Computed values

According to DFT-PBEsol, a (11-20) film of InN (about 7 Å thick, with Ga for the outermost In) has a calculated lowest direct bandgap of 0.819 eV.
According to vdW-DF-C09, a freestanding sheet of Bi$_{2}$Te$_{3}$ (R$\bar{3}$m) (1-layer) has a calculated lowest direct bandgap of 1.288 eV. Experiment gives bulk Bi2Te3 (R-3m) a smallest direct gap of 0.18 eV.
According to BLYP, the (100) surface of MgCdZn3Se5 (Imm2) (8.2 Å film) has a calculated lowest direct bandgap of 1.985 eV.
According to DFT-HSE06, InScAl$_{2}$O$_{6}$ (P2$_{1}$/c) has a calculated lowest direct bandgap of 4.263 eV.
At the PBE+D3(BJ) level, a freestanding sheet of ordered Sn$_{0.5}$Ge$_{0.5}$S$_{2}$ (P2/m) (2 ML) shows a calculated lowest direct bandgap of 1.114 eV.
At the DFT-r2SCAN level, ordered Hg$_{0.5}$Zn$_{0.5}$S (R3m) shows a calculated lowest direct bandgap of 0.778 eV.
At the HSE06@PBE level, the (0001) surface of β-Ge3N4 (P63/m) (6.2 Å film) shows a calculated lowest direct bandgap of 2.303 eV.
According to DFT-PBEsol, Ga$_{5}$P$_{2}$As$_{2}$Sb (100) (I$\bar{4}$m2) (4.0 Å thick) has a calculated lowest direct bandgap of 0.750 eV.
At the PBE0@PBE level, ilmenite CdSnO$_{3}$ (11$\bar{2}$0) (5.5 Å thick) shows a calculated lowest direct bandgap of 3.510 eV. In the lab, bulk CdSnO3 (ilmenite, R-3) shows a band gap of 3.07 eV.
According to DFT-PBE, AlTaO$_{4}$ (001) (C2/m) (12.3 Å thick) has a calculated lowest direct bandgap of 4.037 eV.
According to optB88-vdW, ordered W$_{0.5}$Mo$_{0.5}$Se$_{2}$ (Pmmn) has a calculated lowest direct bandgap of 1.081 eV. As measured, W0.5Mo0.5Se2 (alloy, P63/mmc) has a smallest direct gap of 1.56 eV (optical absorption at room temperature).
At the PW91 level, ferroelectric LiTaO3 (R3c) shows a calculated lowest direct bandgap of 3.797 eV. In experiments on LiTaO3 (R3c), the smallest direct gap is 4.9 eV (298 K).
According to DFT-r2SCAN, KCaCO$_{3}$F (11$\bar{2}$0) (P$\bar{6}$m2) (10.3 Å thick) has a calculated lowest direct bandgap of 4.710 eV.
According to PBE+rVV10L, InTeI (P2$_{1}$/c) has a calculated lowest direct bandgap of 1.621 eV.
At the DFT-PBEsol level, CsLi$_{2}$Cl$_{3}$ (Cmcm) shows a calculated lowest direct bandgap of 5.423 eV.
At the TPSS level, ordered PbS$_{0.5}$Se$_{0.5}$ (110) (P4/mmm) (6.0 Å thick) shows a calculated lowest direct bandgap of 1.440 eV. As measured, bulk PbS0.5Se0.5 (alloy, Fm-3m) has a band gap of 0.33 eV (300 K).
According to HSE06@PBE, the (11-20) surface of NaSbSeTe (R3m) (10.6 Å film) has a calculated lowest direct bandgap of 1.313 eV.
At the DFT-PBEsol level, ordered Hf$_{0.5}$Zr$_{0.5}$O$_{2}$ (001) (P2$_{1}$) (5.2 Å thick) shows a calculated lowest direct bandgap of 3.166 eV.
According to PBE+D3, a sheet of InGaS2 (P63mc) (2 layers) has a calculated lowest direct bandgap of 1.548 eV.
According to PBE0@PBE, a thin (100)-oriented layer of ZrO$_{2}$ (approx. thickness 8 Å, Se instead of the outermost O) has a calculated lowest direct bandgap of 4.064 eV.
At the DFT-HSE06 level, Sc4YN5 (C2/m) shows a calculated lowest direct bandgap of 1.861 eV.
At the HSE06@PBE level, a freestanding sheet of CdCl$_{2}$ (R$\bar{3}$m) (2 ML) shows a calculated lowest direct bandgap of 5.094 eV. Measurements on bulk CdCl2 (R-3m) find a band gap of 6.4 eV (single crystal, near-normal-incidence reflectance).
At the DFT (LDA) level, ordered CdS$_{0.75}$Se$_{0.25}$ (010) (Cm) (6.4 Å thick) shows a calculated lowest direct bandgap of 1.773 eV.
According to HSEsol, In$_{2}$GaAs$_{3}$ (11$\bar{2}$0) (P3m1) (10.7 Å thick) has a calculated lowest direct bandgap of 1.233 eV.